Simulation summary

According to r²SCAN+D3(BJ), VNa<sub>3</sub>O<sub>8</sub> in I-42m has a ΔE<sub>f</sub> of -1.39 eV/atom.

At the r2SCAN level, NbVMo4 in Cmmm shows an atomic volume of 15.6 Å3/atom.

According to SevenNet-l3i5 (machine-learned potential), IrNb<sub>8</sub> in I4/mmm has an isotropic shear modulus μ (Hill approximation) of 23.89 GPa, a polycrystalline Young's modulus (Hill) of 68.92 GPa, a stiffness matrix element C11 of 253.9 GPa, a stiffness matrix element C12 of 171.5 GPa, a stiffness matrix element C13 of 175.7 GPa and a stiffness matrix element C33 of 239.7 GPa.

At the PBEsol level, Ca<sub>3</sub>PBr<sub>3</sub> in Pm-3m (-1.5% axial strain in the [001] direction) shows a calculated minimum direct band gap of 1.456 eV.

At the PET-OMat-S (machine-learned potential) level, Sc<sub>2</sub>N in I4<sub>1</sub>/amd shows a ΔE<sub>f</sub> of -1.29 eV/atom.

At the r2SCAN level, ZnMg<sub>5</sub>SSe<sub>2</sub>Te<sub>3</sub> in Pm shows a calculated bandgap of 2.18 eV.

At the r2SCAN level, Pd<sub>8</sub>Mn in I4/mmm shows an atomic volume of 14.9 Å3/atom.

At the PBEsol level, BaSrZnGa in R3m (remark: without LO-TO splitting) shows a top zone-centre optical mode of 175 cm^-1.

At the r²SCAN+D3(BJ) level, gamma-indium(II) selenide shows an atomic volume of 29.6 Å3/atom.

According to r²SCAN+D3(BJ), AuNO2F6 in P2/m (at 0.5 GPa) has a maximum distance from Au to its first-shell neighbors of 1.908 Å and a (V − V<sub>0</sub>)/V<sub>0</sub> of -2.441 %.

At the PBEsol level, AgNi<sub>5</sub> in P4/mmm shows a density of electronic states g(E) within roughly 0.2 eV on either side of the Fermi level of 1.504 states/eV per atom, a spin polarisation near the Fermi level of -75.52 % and a maximum spin magnetic moment on a single atom of 0.675 Bohr magnetons.

According to BEEF-vdW, SrYSi in I4/mmm (on the lattice of SrYGa) has a density of electronic states g(E) within roughly 0.2 eV on either side of the Fermi level of 0.794 states/eV per atom.

According to PBEsol, Sb2Ga3BP6 in Pmm2 has an atomic volume of 20.5 Å3/atom.

At the N12 level, Hf3Sn in Pm-3m shows a density of electronic states g(E) within roughly 0.2 eV on either side of the Fermi level of 0.961 states/eV per atom and an average Fermi velocity of 3.084 10⁵ m/s.

At the PET-OMAD-S (machine-learned potential) level, Nb<sub>3</sub>Ti<sub>5</sub> in P4/mmm shows a lowest optical phonon frequency at Γ (imaginary shown as negative) of 43.49 cm^-1.

At the HSE06 level, Mg2Cd3S3Se2 in R3m (+1.5% biaxial strain in the (0001) plane) shows a perpendicular strain ε<sub>⊥</sub> along the (0001) normal of -1.185 %.

According to r2SCAN, NiV in P2<sub>1</sub>/m (+1.6% axial strain in the [010] direction) has an a-axis length of 2.474 Å, a length of lattice vector b of 4.214 Å, a cell parameter along the c axis of 4.508 Å, a theoretical density of 7.759 g/cm³, a mean nearest-neighbour distance of 2.462 Å and a minimum first-shell distance around V of 2.462 Å.

At the MACE-MPA-0 (machine-learned potential) level, In<sub>3</sub>Ag<sub>2</sub> in P-3m1 shows a ΔE<sub>f</sub> of 0.00 eV/atom.

According to r2SCAN, Hf2VW in Fm-3m (remark: doubtful) has a density of electronic states g(E) within roughly 0.2 eV on either side of the Fermi level of 1.101 states/eV per atom and a maximum spin magnetic moment on a single atom of 2.441 Bohr magnetons.

At the mTASK level, CuYOTe in P4/nmm shows a calculated minimum direct band gap of 3.067 eV.

According to PBEsol, In<sub>3</sub>Pd<sub>2</sub> in P-3m1 (+2% axial strain in the [11-20] direction) has a density of electronic states g(E) within roughly 0.2 eV on either side of the Fermi level of 0.301 states/eV per atom, an E<sub>strain</sub> of 2.284 meV atom⁻¹ and a σ (uniaxial, tension positive) of 1.831 GPa.

According to r²SCAN+D3(BJ), GaIn<sub>2</sub>La<sub>3</sub> in P-3m1 (-1.5% axial strain in the [11-20] direction) has a density of electronic states g(E) within roughly 0.2 eV on either side of the Fermi level of 0.492 states/eV per atom, an E<sub>strain</sub> of 1.182 meV atom⁻¹ and a σ (uniaxial, tension positive) of -0.857 GPa.

At the rVV10 level, Ni<sub>8</sub>V<sub>3</sub>Nb in Immm shows a density of electronic states g(E) within roughly 0.4 eV on either side of the Fermi level of 0.782 states/eV per atom.

At the r²SCAN+D3(BJ) level, ZrSn<sub>2</sub>Se<sub>6</sub> in R-3 (-1.2% equibiaxial strain in (0001)) shows a calculated minimum direct band gap of 0.792 eV.

At the r2SCAN level, Pd<sub>4</sub>Fe<sub>5</sub>Cr in Cmmm (remark: doubtful) shows a compression modulus of 147 GPa.

According to r²SCAN+D3(BJ), AgMgCsO<sub>2</sub> in Cmme has a ΔE<sub>f</sub> of -1.60 eV/atom.

According to r2SCAN, Mg<sub>3</sub>CaAsSe<sub>2</sub>Cl in Immm has a m<sub>e</sub>* of 0.35 m_e.

When Al2GaN3 (alloy, P63mc) is measured, the band gap is 4.87 eV (film, optical transmittance and reflectance). At the HSE06 level, Al<sub>2</sub>GaN<sub>3</sub> in Imm2 shows a calculated minimum direct band gap of 4.591 eV.

According to r2SCAN, Zr<sub>2</sub>ScSi in I-4m2 (cell parameters taken from ScZr<sub>2</sub>Al) has a lowest optical phonon frequency at Γ (imaginary shown as negative) of 115.5 cm^-1.

At the PBEsol level, Ti3Cu2 in I4/mmm shows a compression modulus of 137 GPa.

At the PET-OMat-S (machine-learned potential) level, MnAgCuSiTe<sub>4</sub> in I-4 shows an atomic volume of 29.3 Å3/atom.

At the LDA level, AgYS<sub>2</sub> in P-42<sub>1</sub>m shows a reciprocal of the direction-averaged inverse hole effective mass of 0.612 m_e.